Q: What does PW91 give for Li2CaSi in P4/mmm, #123 (remark: doubtful: it includes the strain energy of another functional's geometry)?
A: The E_form is 0.0 eV atom⁻¹.

Q: What does AM05 give for Ga3Al3As5P in Cm, #8 (remark: doubtful: it includes the strain energy of another functional's geometry)?
A: The E_form is -0.4 eV atom⁻¹.

Q: What does rev-vdW-DF2 give for SnPbGe2 in Pmn21, #31 (remark: doubtful: it includes the strain energy of another functional's geometry)?
A: The E_form is 0.2 eV atom⁻¹.

Q: What does LDA give for Hf2TaTiSi8 in Pm, #6 (remark: doubtful: it includes the strain energy of another functional's geometry)?
A: The E_form is -0.6 eV atom⁻¹.

Task: estimate the PET-OMAD-S+D3(BJ) (machine-learned potential) result for Li9PN2 in R-3m, #166.
Answer: E_form -0.5 eV atom⁻¹

Task: estimate the PET-MAD-S 1.6 (machine-learned potential) result for HfZrSi2 in Pmc21, #26.
Answer: E_form -0.9 eV atom⁻¹

Q: What does GGA-PBEsol give for AlIn5Ga2N6As2 in Imm2, #44?
A: The E_form is -0.1 eV atom⁻¹.

Task: estimate the GGA-PBEsol result for CuInSnO4 in Imma, #74.
Answer: E_form -1.3 eV atom⁻¹

Task: estimate the GGA-PBE result for InGaAsBi in R3m.
Answer: E_form -0.1 eV atom⁻¹

Task: estimate the PBE+D3 result for Bi3SbTe6 in Cm, #8 (remark: doubtful: it includes the strain energy of another functional's geometry).
Answer: E_form -0.2 eV atom⁻¹

Task: estimate the LDA result for ilmenite cadmium metastannate in R-3, #148.
Answer: E_form -1.8 eV atom⁻¹

When PdSn4 (Ccce) is measured, the formation enthalpy is -135 kJ/mol.
Task: estimate the r²SCAN result for PdSn4 in Ccce, #68 (remark: doubtful: it includes the strain energy of another functional's geometry).
Answer: E_form -0.2 eV atom⁻¹